We ran vdW-DF2 on UNBr in P4/nmm and found that its volume is 23.3 Å³/atom. As measured, it has a volume of 20.61 Å³/atom (diffraction).
When CrIn₂Se₂S₂ in No. 74 (spins alternating (110) planes) is calculated with DFT-r2SCAN, the volume is 23.6 Å³/atom.
When NaBa2O6Br in Fm-3m is calculated with MACE-MPA-0 (machine-learned potential), the volume is 14.3 Å³/atom.
When ordered Sr₀.₈Ca₀.₂O in No. 87 is calculated with rigid-ion Morse (force field), the volume is 16.3 Å³/atom.
When ZrTl₆ in No. 225 is calculated with DFT-PBEsol, the volume is 27.2 Å³/atom.
We ran MS2 on ScGaBr₆ in No. 225 and found that its volume is 34.7 Å³/atom.
We ran DFT-PBEsol on bcc Fe (spins parallel) and found that its volume is 10.8 Å³/atom. Measurements on Fe (Im-3m) find a volume of 11.64 Å³/atom (10 K, diffraction).
When Ba₂Li₂HfS₅ in No. 12 is calculated with DFT-r2SCAN, the volume is 23.4 Å³/atom.
We ran DFT-r2SCAN on Mn₂Fe₃Pt₃ in No. 160 and found that its volume is 14.1 Å³/atom.
We ran AM05 on SrAg₃Al₂ in No. 191 (+1.5% uniaxial strain along [0001]) and found that its volume is 20.3 Å³/atom.
When wolframite-type MgWO4 in P2/c is calculated with DFT-r2SCAN, the volume is 10.9 Å³/atom. When it is measured, the volume is 10.98 Å³/atom (diffraction).
When Mg₅NiIn in No. 123 is calculated with DFT-HSE06, the volume is 20.5 Å³/atom.
When L10 VRh (-1% uniaxial strain along [100]) is calculated with DFT (LDA), the volume is 12.9 Å³/atom. Experiment gives unstrained VRh (P4/mmm) a volume of 13.58 Å³/atom (diffraction).
We ran vdW-DF3-opt1 on TiAuNiGa in No. 216 and found that its volume is 14.5 Å³/atom.
When Hf3Cu in P4/mmm is calculated with AM05, the volume is 18.8 Å³/atom.
When ordered Zr₀.₇₅Ti₀.₂₅O₂ in No. 215 is calculated with DFT-r2SCAN, the volume is 10.9 Å³/atom.